| compound | symmetry | system | method | cell volume per atom [Å³ per atom] | expt. |
|---|---|---|---|---|---|
| hexagonal Y2ReAl3 intermetallic | P6_3/mmc | - | r²SCAN | 20 | - |
| hexagonal close-packed Zn | - | without spin polarization | r²SCAN | 14 | Zn (P63/mmc): volume = 15.21 Å³/atom (diffraction) |